With r2SCAN meta-GGA, we obtain for Ba2BiNRh (space group No. 123) an a-axis lattice constant of 6.137 Å and a cell length c of 3.739 Å.

Calculations on the (11-20) surface of MgSc2Se (space group R-3m) (9.0 Å film) with DFT-LDA yield a workfunction of 3.44 eV.

With PET-MAD-S 1.6 (machine-learned potential), we obtain for V2CuGa (space group P21/m) an atomic volume of 13.2 A^3/atom.

With r2SCAN+SOC, we obtain for a Sb substitutional on Pt in L12 InPt3 (space group No. 221) (1-in-24 replacement) a DOS near EF (about ±0.4 eV) of 0.432 states/eV per atom.

With DFT (PBEsol), we obtain for CoNiSn4 (space group No. 166) a lowest optical phonon frequency at Γ (imaginary shown as negative) of 78.58 1/cm.

Calculations on Sr2PbO4-type dicadmium stannate with r2SCANh yield a calculated largest gap near EF of 1.892 eV and a calculated ε(lowest unoccupied) − ε(highest occupied) of 1.892 eV.

With DFT (PBEsol), we obtain for Ag3Sn4 (space group C2/m) a bulk modulus of 72 GPa.

With DFT (PBEsol), we obtain for the (100) surface of Bi3SbS6 (space group Cmc21) (10.9 Å film) (remark: doubtful: the cells may differ in a second way, such as a distortion that only some of them made, so their differences needn't come from the stated change) an E_surf of 0.13 J/m2.

With rMS-RPBEl, we obtain for a neutral vacancy on the Si sublattice in Ca3OSi (space group No. 221) (periodic cell with 40 atoms) (remark: doubtful: the moment doesn't fit the electron count, so bands are partly filled on this k-mesh) a net magnetic moment of the simulation cell (spin only) of 1.573 Bohr magnetons and a highest spin magnetic moment among all atomic sites of 0.033 Bohr magnetons.

With PET-OMat-S (machine-learned potential), we obtain for an Ir substitutional on Al in zinc-blende aluminum monophosphide (space group No. 216) (1-in-27 replacement) a substitution energy of 2.56 eV.

With HSE06 hybrid DFT, we obtain for the (100) surface of AuAsO4 (space group I-4) (15.1 Å film) a conduction band minimum below the vacuum level of 5.70 eV.

With r2SCAN+rVV10, we obtain for Pb3S2Te3Zn2 (space group No. 8) (remark: doubtful: it includes the strain energy of another functional's geometry) an enthalpy of formation of -0.48 eV/atom.

With HSE06 hybrid DFT, we obtain for a Cd substitutional on Cu in CsCuK4O2Se (space group No. 123) (1-in-4 replacement) a calculated largest gap near EF of 1.560 eV, a net magnetic moment of the simulation cell (spin only) of 1 Bohr magnetons and a highest spin magnetic moment among all atomic sites of 0.085 Bohr magnetons.

With r2SCAN meta-GGA, we obtain for the (10-10) face of IrScSn (space group No. 189) (d_slab = 19.5 Å) a DOS near EF (about ±0.2 eV) of 0.534 states/eV per atom.

Calculations on a neutral vacancy on the Se sublattice (5-fold site) in CaSe4Y2 (space group No. 10) (periodic cell with 28 atoms) with SOGGA11-X yield a calculated ε(lowest unoccupied) − ε(highest occupied) of 2.129 eV, a net magnetic moment of the simulation cell (spin only) of 0.000 Bohr magnetons and a highest spin magnetic moment among all atomic sites of 0.000 Bohr magnetons.

With TPSSh, we obtain for Ba2LaO6Ru (space group No. 148) (remark: not the ground state; doubtful: a hybrid seldom loses a moment, so this one has probably kept a false state from its start) a calculated largest gap near EF of 0.965 eV, a calculated ε(lowest unoccupied) − ε(highest occupied) of 0.965 eV and a highest spin magnetic moment among all atomic sites of 0.000 Bohr magnetons. When Ba2LaO6Ru (P-1) is measured, the ordered moment is 1.96 μB (powder, for Ru, neutron diffraction).

Calculations on InAl2As3 (space group Pmn21) with PBEsol+D3 yield a calculated direct gap Eg,dir of 0.912 eV.

Calculations on Al2CaRh2 (space group No. 127) with r2SCAN+rVV10 (remark: doubtful: it includes the strain energy of another functional's geometry) yield an enthalpy of formation of -0.82 eV/atom.

With DFT (PBEsol), we obtain for the (100) surface of AlB2N2P (space group I-4m2) (7.4 Å film) a workfunction of 4.30 eV.

Calculations on Ti3Al7 (space group C2/m) with r2SCAN meta-GGA yield an enthalpy of formation of -0.45 eV/atom.

With DFT (PBEsol), we obtain for C2N2TaZr3 (space group No. 166) a DOS near EF (about ±0.2 eV) of 0.292 states/eV per atom, a modulus of rigidity (Hill average) of 185.1 GPa, a modulus of elasticity (Hill average) of 454.5 GPa, a c11 of 513.1 GPa, a c12 of 140.4 GPa and a c13 of 178.9 GPa.

With SevenNet-0 (machine-learned potential), we obtain for a neutral vacancy on the N sublattice (next to 1 Nb and 5 Zr) in CN5NbZr5 (space group No. 123) (48-atom cell, chemical potentials of the pure elements) a formation energy of 2.97 eV.

With HISS, we obtain for the (100) surface of Y5Bi4Se (space group I4/m) (4.8 Å film) a calculated band gap Eg of 0.00 eV.

Calculations on Zn substituting for Sn in Ba4CaAl5Sn (space group P-6m2) (1 in 4) with HSE06 hybrid DFT yield a DOS near EF (about ±0.4 eV) of 0.316 states/eV per atom.

With r2SCAN meta-GGA, we obtain for the (11-20) surface of Ti2Cr2CN3 (space group R-3m) (7.4 Å film) (remark: doubtful: it includes the strain energy of another functional's geometry) an E_surf of 2.87 J/m2.

Calculations on the (100) face of Ag2CdSiTe4 (space group No. 121) (d_slab = 12.5 Å) with HSE06 hybrid DFT yield a calculated direct gap Eg,dir of 1.647 eV.

With r2SCAN meta-GGA, we obtain for C2SeSnV4 (space group No. 187) an atomic volume of 12.9 A^3/atom.

Calculations on Co5NiSi6Zr (space group No. 35) with DFT (PBEsol) yield a net magnetic moment μ of 0.01 Bohr magnetons per atom.

Calculations on Pt5Rh3 (space group No. 139) with r2SCAN meta-GGA yield an enthalpy of formation of -0.01 eV/atom.

With HSE06 hybrid DFT, we obtain for the (11-20) face of HfInNTi (space group No. 164) (d_slab = 7.9 Å) a workfunction of 3.39 eV.

With HSE06 hybrid DFT, we obtain for Li2S4SnZn (space group No. 7) an a-axis lattice constant of 6.398 Å, a b of 6.749 Å, a cell length c of 10.22 Å and an interaxial angle β in the conventional cell of 128.7 degrees.

Calculations on Pt substituting for In (site 2 of 2) in gamma-InSe (space group R3m) (1 in 14) with r2SCAN meta-GGA (remark: doubtful: it includes the strain energy of another functional's geometry) yield a substitution energy of 2.37 eV.